Calculated properties

1. K4Cd2SnGe (space group Amm2): r2SCAN V/N 35.8 Å³/atom
2. orthorhombic TaW$_2$ (space group Fmmm): r2SCAN 400–700 nm absorption cross section per volume of a sphere in water in the small-particle limit 12 μm²/μm³, 700–1350 nm absorption cross section per volume of a sphere in water in the small-particle limit 4.5 μm²/μm³
3. orthorhombic Rb$_2$O$_2$H$_2$SeCl$_4$ (space group Cmc2$_1$): r2SCAN conduction-band density-of-states effective mass 2.9 m0, CB effective density of states at 300 K 1.3e+20 cm⁻³, ΔE to next CB 0.00 eV, hole eff. mass 2.2 m0, valence-band density-of-states effective mass 2.5 m0, valence band effective density of states N$_v$ at 300 K 9.9e+19 cm⁻³
4. triclinic Y$_6$RuBr$_{10}$ (space group P$\bar{1}$): r2SCAN+rVV10 energy above hull (E$_{hull}$) 4 meV atom⁻¹, E$_{coh}$ per atom 4.59 eV atom⁻¹, density ρ 4.56 g/cm3
5. orthorhombic La$_5$PtGa$_2$ (space group Pbam): r2SCAN DOS at E$_F$ with SOC 1.04 per eV per atom
6. trigonal KAgHfCl$_6$ (space group P$\bar{3}$1c): r2SCAN+rVV10 shifted to the HSE06 gap threshold energy for direct absorption of 1 per micrometer 4.45 eV, calculated absorption onset energy minus bandgap 0.00 eV, threshold energy for direct absorption of 10 per micrometer 4.56 eV, α$_{dir}$(589 nm) 0.00 per μm, ideal PCE at 0.5 μm absorber thickness (direct transitions only) 0.0 %
7. tetragonal FeGa$_5$ (space group I4/mcm): r2SCAN shortest Fe–Ga bond length 2.39 angstrom
8. orthorhombic Sc$_2$ZrAl$_2$ (space group Cmcm): r2SCAN enthalpy of formation -0.39 eV atom⁻¹
9. tetragonal Mg$_5$Pt$_3$ (space group I4/mcm): r2SCAN mean Bader atomic volume of magnesium 6.0 Å³, mean Bader atomic volume of platinum 36.3 Å³
10. trirutile iron(III) tellurate: HSE06 largest magnitude of the magnetisation integrated over one Fe-centred atomic sphere 4.06 μ_B; vs measured: ordered moment = 4.35 μB (for Fe, 3 K, neutron powder diffraction)
11. monoclinic PtAuGa$_2$ (space group C2/m): r2SCAN elastic constant C$_{46}$ 3.8 GPa
12. monoclinic Ca$_2$BiGaO$_6$ (space group P2$_1$/c): r2SCAN electron mass parallel to the b-axis 0.53 m0, electron effective mass m$_e$* at 4° from the (001) normal 0.64 m0, effective electron mass at 4° to the a direction 0.79 m0